Computed values

trigonal Ge1 Si3 Sn2 [P3m1, trigonal], (11-20) facet, H-capped slab of thickness 8.4 Å; SevenNet-l3i5 (machine-learned potential); surface energy referenced to the bulk and molecular H2 0.367 J m-2
Au, (110) film, about 13 Å thick, with Pd for the outermost Au; PBE; vacuum work function 4.61 eV
Al1 N1, biaxially strained by +2.4% in the (0001) plane; PBEsol; unit-cell parameter a 3.189 Å; lattice parameter c 4.905 Å; vs measured: unstrained Al1 N1 (wurtzite, P63mc): a = 3.112, c = 4.982 Å
monoclinic Na2 P1 S3 [C2/m, monoclinic], (110) facet, slab thickness = 5.6 Å; HSE06@PBE; CBM depth below vacuum 1.64 eV
PtNi3 [P4/mmm], (110) surface, 3.7 Å film; PBEsol; surface energy γ 2.43 J m-2
hcp Fe [P63/mmc], (0001) surface, 7.7 Å film; LDA (remark: doubtful); surface energy γ 3.69 J m-2; vs measured: Fe (δ, Im-3m): mean surface energy 2.22 J/m² (high temperature, near melting point)
wurtzite ZnTe [P63mc, hexagonal], (10-10) facet, slab thickness = 7.4 Å; HSE06@PBE; theoretical lowest direct band-gap energy E_dir 2.629 eV; vs measured: ZnTe (P63mc): band gap 2.3 eV (nanostructure, micro-photoluminescence of single nanowires at room temperature)
orthorhombic Nb1 Si4 Ta1 Ti2 [Pmmm, orthorhombic], neutral Ta vacancy defect, 32-atom host supercell, chemical potentials taken from the elemental phases; PET-OMat-S (machine-learned potential); E_f 1.55 eV